Simulation summary

Cs2Cd3Te4 [Ibam] / vdW-DF3-opt2 / calculated Eg^dir: 1.49 eV [experiment: band gap = 2.45 eV (single crystal, direct, undoped)]
Pb7Bi4Se13 [C2/m] / r²SCANh / formation enthalpy: -0.57 eV per atom
B2 TiRu [Pm-3m] / MS2 / volume per atom: 14.3 Å³/atom [experiment: volume = 14.42 Å³/atom (diffraction)]
cubic magnesium germanide / r²SCAN / formation enthalpy: -0.35 eV per atom [experiment: formation enthalpy = -0.398 eV/atom]
YbB6 (ytterbium hexaboride) [Pm-3m] / HSE06, corrected for spin-orbit coupling / calculated energy gap: 0.00 eV [experiment: band gap = 0.32 eV (cubic hexaboride (CsCl-type arrangement), single crystal, 30 K, ARPES with K-dosing and non-parabolic dispersion fits)]
Y-123 (Y-123) / r²SCAN+rVV10 (remark: without LO-TO splitting) / highest phonon wavenumber at q = 0 (without LO–TO splitting): 587 cm^-1
spinel zinc thiochromite [Fd-3m] / HSE06+D3 (remark: D3 may have made this false) / magnetic moment: 0.86 μ_B/atom [experiment: saturation moment per atom = 0.8571 μB (single crystal, in a saturating field, 1.5 K, pulsed-field magnetisation)]
NbBr5 (niobium pentabromide) [P-1] / r²SCAN0 / calculated Eg^dir: 3.57 eV
rocksalt europium(II) telluride / GGA-PBE / magnetic moment: 3.50 μ_B/atom
BaZnF4 [Cmc21] / AM05 / shear modulus (isotropic average): 23.7 GPa / Young's modulus (isotropic average): 62.7 GPa / Poisson's ratio (polycrystalline average): 0.323 / elastic constant C11: 128 GPa / elastic constant C12: 42.7 GPa / elastic constant C13: 63.5 GPa
δ-NaAsSe2 / OFR2 / volume per atom: 25.5 Å³/atom [experiment: volume = 26.13 Å³/atom (diffraction)]
ceria (cerium dioxide) [Fm-3m] / PET-OMat, Reuss's bound at 300 K, on a structure that the potential relaxed and DFT didn't / bulk elastic modulus: 165 GPa [experiment: bulk modulus = 230 GPa (fluorite, pressure derivative 4, diamond anvil cell compression)]